First-principles data

DFT-HSE06 run on ordered Mg0.5Hg0.5Te (P3m1) finished: theoretical lowest direct bandgap = 0.922 eV
DFT-HSE06 run on KIBr2 (R-3m) finished: theoretical lowest direct bandgap = 3.225 eV, hole effective mass mh* harmonically averaged over directions = 1.415 mₑ, single-crystal elastic constant C11 = 9.64 GPa, single-crystal elastic constant C12 = 11.61 GPa, single-crystal elastic constant C13 = 5.82 GPa, single-crystal elastic constant C33 = 10.20 GPa
HSE06+D3 run on 3R-GaSe, uniaxial strain ∥ [1-100]: +2.4% finished: theoretical lowest direct bandgap = 1.653 eV; vs experimental value: unstrained GaSe (R3m): band gap = 2.01 eV (295 K, photoluminescence peak)
DFT-r2SCAN run on AuLi4NI2 (Immm) finished: theoretical lowest direct bandgap = 1.453 eV
optPBE-vdW run on ordered WS1.75Se0.25 (Cm) finished: theoretical lowest direct bandgap = 1.497 eV
HSE06+D3(BJ) run on AgAsCO (P2_1/m) finished: theoretical lowest direct bandgap = 2.366 eV
CAM-B3LYP run on InScLa2O6 (R-3) finished: theoretical lowest direct bandgap = 9.367 eV
PBE0-1/3 run on ordered Ga0.25Al0.75N (R3m) finished: theoretical lowest direct bandgap = 5.884 eV; vs experimental value: Ga0.25Al0.75N (alloy, wurtzite, P63mc): band gap = 5.25 eV (film, 300 K, deep-UV photoluminescence)